According to GGA-PBEsol, zircon-type gadolinium orthovanadate (+1% uniaxial strain parallel to [110]) has a lattice constant a of 7.198 Å, a lattice constant c of 6.296 Å, a density of 5.543 g/cm³, a mean distance to the nearest neighbour of 1.815 Å, a shortest distance from O to its first shell of neighbours of 1.711 Å and a longest distance from O to its first shell of neighbours of 1.711 Å. Experiment gives unstrained GdVO4 (I41/amd) a = 7.199, c = 6.335 Å (powder). Experiment gives unstrained GdVO4 (zircon, I41/amd) a density of 5.48 g/cm³ (single crystal).

According to HSE06+D3, CAl4Cl6O in R3m (at 2 GPa) has a lattice constant a of 12.11 Å, a lattice constant c of 6.786 Å, a density of 2.014 g/cm³, a mean distance to the nearest neighbour of 1.941 Å, a shortest distance from O to its first shell of neighbours of 1.133 Å and a longest distance from O to its first shell of neighbours of 1.133 Å.

At the r2SCAN+D3(BJ) level, ZrPtS₄ in P2/m, #10 (+1% uniaxial strain parallel to [001]) shows a lattice constant a of 5.758 Å, a lattice constant b of 3.611 Å, a lattice constant c of 5.986 Å, a density of 5.533 g/cm³, a mean distance to the nearest neighbour of 2.447 Å and a shortest distance from Pt to its first shell of neighbours of 2.417 Å.

According to r²SCAN, Ti₄NbMo₃Fe₄ in P2/m, #10 has a lattice constant a of 5.137 Å, a lattice constant b of 5.143 Å, a lattice constant c of 6.628 Å, a density of 7.544 g/cm³, a mean distance to the nearest neighbour of 2.547 Å and a β of the conventional cell of 90.08 °.